Simulation summary

According to hybrid DFT (HSE06), Sr3ZnTaNbO9 [P3m1, no. 156] has a computed minimum direct band gap of 4.916 eV.

According to rSCAN, Sr4Hf3O10 [I4/mmm, no. 139] (under 15 GPa pressure) has a computed minimum direct band gap of 4.518 eV.

According to WC, Sr5PbSe6 [P-31m, no. 162] (at the lattice parameters of Sr5PbTe6) has a computed minimum direct band gap of 2.216 eV.

According to DFT-LDA, SrPb2Br6 [R-3m, no. 166] has a computed minimum direct band gap of 2.399 eV.

According to HSE06+D3(BJ), C8H12O4 [P-1, no. 2] (under 6 GPa pressure) has a computed minimum direct band gap of 4.906 eV and a harmonic mean of the directional hole effective masses of 1.848 m_0.

At the rev-vdW-DF2 level, Na2PdSe2 [Cmc21, no. 36] shows a computed minimum direct band gap of 1.171 eV.

When Ar (Fm-3m) is measured, the band gap is 14.2 eV (fcc). At the sX-LDA level, fcc argon [Fm-3m, no. 225] shows a computed minimum direct band gap of 9.641 eV.

At the HSEsol level, CdLaCuAsP [Cm] (on the lattice of MgLaCuAsP) shows a computed minimum direct band gap of 1.478 eV.

At the HISS+SOC level, PtIn2GeO6 [R3, no. 146] (uniaxial strain ε = +1.2% along [0001]) (remark: doubtful: the cell isn't fully relaxed) shows a computed minimum direct band gap of 1.248 eV and a σ_uniaxial (tensile > 0) of 7.644 GPa.

According to DD-r2SCANH, GeSeO [P31] has a computed minimum direct band gap of 3.422 eV.

According to evGW@r2SCAN, PbBi2S4 [R-3m, no. 166] has a computed minimum direct band gap of 1.267 eV.

According to DD-r2SCANH, C5H8F4N2O [C2/c, no. 15] has a computed minimum direct band gap of 9.395 eV.

Experimentally, C30H12O4 (P-1) has an optical gap of 2.2 eV (film, UV-vis absorption onset). At the HSE06+D3 level, C30H12O4 [P-1] (at 6 GPa) shows a computed minimum direct band gap of 1.809 eV and a harmonic mean of the directional hole effective masses of 1.020 m_0.

According to hybrid DFT (HSE06), B6As5Sb [Cm, no. 8] has a computed minimum direct band gap of 1.724 eV.

At the DFT-LDA level, CSi5 [R32, no. 155] (ε_biax = -1% in the (0001) plane) (remark: doubtful: the gap is so narrow that the bands may be crossed or inverted) shows a computed minimum direct band gap of 0.763 eV.

According to hybrid DFT (HSE06), Mg4BiSe2Cl [I4/mmm, no. 139] has a computed minimum direct band gap of 2.138 eV.

When unstrained PbO (P4/nmm) is measured, the smallest direct gap is 2.84 eV (300 K, optical absorption). According to hybrid DFT (HSE06), α-PbO [P4/nmm] (-2% uniaxial strain along [100]) has a computed minimum direct band gap of 3.293 eV and a harmonic mean of the directional hole effective masses of 1.630 m_0.

When unstrained Cu2ZnSiS4 (wurtz-stannite, Pmn21) is measured, the smallest direct gap is 3.39 eV (single crystal, E perpendicular to c, extrapolated to 0 K, piezoreflectance). According to revPBE0, wurtz-kesterite copper zinc silicon sulfide (uniaxial strain ε = -1.5% along [100]) has a computed minimum direct band gap of 3.924 eV.

At the WC level, K2CaSnO4 [P2/m, no. 10] shows a computed minimum direct band gap of 2.022 eV.

At the hybrid DFT (HSE06) level, AgLi2PSe4 [I-42m] shows a computed minimum direct band gap of 2.743 eV and a harmonic mean of the directional hole effective masses of 0.935 m_0.

According to hybrid DFT (HSE06), ordered Hg0.25Zn0.75S [R3m, no. 160] has a computed minimum direct band gap of 1.946 eV.

When unstrained MgGeO3 (Pbca) is measured, the optical gap is 5.68 eV (polycrystal, 295 K, diffuse reflectance). According to DFT (r2SCAN), ilmenite-type magnesium metagermanate (uniaxial strain ε = +0.5% along [0001]) has a computed minimum direct band gap of 4.941 eV.

At the DSH level, Li2TeCl6 [P-31m, no. 162] (uniaxial strain ε = +1.5% along [1-100]) shows a computed minimum direct band gap of 4.502 eV.

According to GLLB-SC, Ga3AlTeSe3 [P3m1, no. 156] has a computed minimum direct band gap of 1.242 eV.

According to DFT (PBEsol), Fr3HCl2 [P-3m1, no. 164] has a computed minimum direct band gap of 2.996 eV.

According to hybrid DFT (HSE06), Mg3Hg3Se2Te4 [P3m1, no. 156] has a computed minimum direct band gap of 0.755 eV.

At the r2SCAN+rVV10 level, C22H14N2 [P21/c] (at 1 GPa) shows a computed minimum direct band gap of 2.195 eV.

According to DSH, ordered AlP0.5As0.5 [R3m, no. 160] (ε_biax = -1.6% in the (10-10) plane) has a computed minimum direct band gap of 3.020 eV.

According to HSE06+D3(BJ), Bi2OSe2 [P4/nmm] (at 2 GPa) has a computed minimum direct band gap of 1.121 eV.

At the LAK level, CsSnF3 [R3c] shows a computed minimum direct band gap of 4.019 eV.

At the DFT (PBEsol) level, Li3BiO4 [I-42m] shows a computed minimum direct band gap of 1.393 eV.

At the DD-RSH-CAM level, SnHgZn2Te2Se2 [P1, no. 1] shows a computed minimum direct band gap of 1.974 eV.